Computed values

CoCu4Ta (#216), in the TaIrCu4 lattice by r2SCAN+rVV10 → calculated VBM–CBM gap 0.0 eV
MgCd2Zn4O7 (Cm), +1% biaxial strain in the (001) plane by HSE → calculated VBM–CBM gap 2.1 eV
SrSnO3 (Imma) by HSE → calculated VBM–CBM gap 3.5 eV [experiment: SrSnO3 (Pnma): band gap 4.0 eV (approximate value)]
Li2CrInO4 (C2/m) by evGW@r2SCAN → calculated VBM–CBM gap 4.3 eV
KLi2RbTe2 (#99) by r²SCAN → calculated VBM–CBM gap 2.9 eV
Pt3S3SeTe2 (#156), biaxial ε_∥ = +2.4%, (0001) plane by optB88-vdW → calculated VBM–CBM gap 0.0 eV
BaCaGeS4 (#11) by Hartree-Fock → calculated VBM–CBM gap 9.8 eV
Cd5S3Te2 (R3m) by r²SCAN → calculated VBM–CBM gap 0.3 eV [experiment: CdS0.6Te0.4 (alloy): optical gap 1.54 eV (film, direct allowed transition, Tauc plot)]
MoO12Y6 (#148), -3% [11-20] uniaxial strain by HSE → calculated VBM–CBM gap 3.6 eV
Ge2O7ScY (#5), biaxial ε_∥ = -2.4%, (001) plane by DD-RSH-CAM → calculated VBM–CBM gap 8.0 eV
Bi2O6Sr (#162), biaxial ε_∥ = +4.5%, (10-10) plane by DD-RSH-CAM+SOC → calculated VBM–CBM gap 4.0 eV [experiment: unstrained Bi2O6Sr (P-31m): optical gap 2.0 eV (diffuse reflectance)]
wolframite-type MgMoO4 (#13), P = 4 GPa by GGA-PBEsol → calculated VBM–CBM gap 2.6 eV [experiment: MgMoO4 (C2/m) at ambient pressure: band gap 4.97 eV (single crystal, optical absorption edge)]
Al2B4Hf3 (#155), +1.6% strain along the [1-100] axis, no transverse cell relaxation by HSE → calculated VBM–CBM gap 0.0 eV
Nb2MoW (Imm2) by HSE → calculated VBM–CBM gap 0.0 eV
Mg6NPSb2 (#225) by GGA-PBEsol → calculated VBM–CBM gap 0.7 eV
AgAlSr2 (#38) by HSE → calculated VBM–CBM gap 0.0 eV
GeS2 (#58) by HISS → calculated VBM–CBM gap 0.8 eV [experiment: GeS2 (phase not stated): band gap 3.4 eV]
CuIr2Nb (#123) by HSE → calculated VBM–CBM gap 0.0 eV
Al8NiZr2 (#123) by HSE → calculated VBM–CBM gap 0.0 eV
Cs2F5Ni (#123), -3.6% strain along the [001] axis, no transverse cell relaxation by GGA-PBEsol → calculated VBM–CBM gap 0.5 eV
Cu4InSn (#216) by HISS → calculated VBM–CBM gap 0.0 eV
ZnSnP2 (P-4m2), at 8 GPa by v2-sregTM → calculated VBM–CBM gap 1.0 eV [experiment: ZnSnP2 (I-42d) at ambient pressure: band gap 1.45 eV (298 K)]
S6Sn3Te2Ti (#156), -1.5% [11-20] uniaxial strain by HSE06+D3(BJ) → calculated VBM–CBM gap 0.0 eV
BeGeSb2 (#122) by HSE → calculated VBM–CBM gap 0.5 eV